## Si₃CGe₂ [P3m1], Sb substituting for Si (Sb_Si) (next to 1 C), 1 out of 12
GGA-PBEsol results
lattice constant a: 3.683 Å
lattice constant c: 9.122 Å
mean distance from the doped site to its nearest neighbour: 2.182 Å
change in volume per atom: 3.314 %

## MgHg₂Te₃ [P3m1], neutral antisite Hg on the Mg sublattice (Hg_Mg), 24-atom simulation cell, with respect to the elemental phases
MACE-MPA-0 (machine-learned potential) results
formation energy: 1.43 eV

## InGaAsP [Pmc21]
PBE+D3 results
formation energy: -0.32 eV/atom

## monoclinic TaBiBa₂O₆, (010) surface plane, t_film = 6.0 Å
AM05 results
remark: doubtful: it includes the strain energy of another functional's geometry
surface energy: 0.61 J/m2

## PdPtF6 [R-3], (11-20) surface, 10.5 Å film
GGA-PBEsol results
electron affinity: 7.87 eV

## GaInSe₂ [P3m1]
PBE+D3(BJ) results
lattice constant a: 3.896 Å
lattice constant c: 16.29 Å

## Al₃Ag, slab cut parallel to the (010) plane, ~12 Å thick ({110} of the parent cubic lattice), outermost Ag replaced by Co
r2SCAN+rVV10 results
computed band gap: 0.00 eV

## BST50 [P4/mmm]
MACE-MPA-0+D3(BJ) (machine-learned potential) results
volume: 12.4 Å³/atom

## galena (PbS) [Fm-3m], (001) surface, 12.1 Å film
GGA-PBE results
surface energy: 0.14 J/m2

## Cu4BiP3S4 [Pm]
PET-MAD-S 1.6 (machine-learned potential) results
shear modulus (Hill average): 28.33 GPa
Young's modulus (Hill average): 75.10 GPa
highest zone-centre vibration of the computed cell: 451.2 cm⁻¹

## NiAs-type chromium antimonide, (10-10) surface plane, t_film = 10.3 Å
r2SCAN+rVV10 results
work function: 5.09 eV

## boron nitride [P-6m2], 2D sheet, 2L
HSE06@PBE results
computed smallest direct gap: 5.948 eV
lab value: BN (hexagonal (layered), P63/mmc): smallest direct gap 6.42 eV (film, 300 K, photocurrent excitation spectroscopy)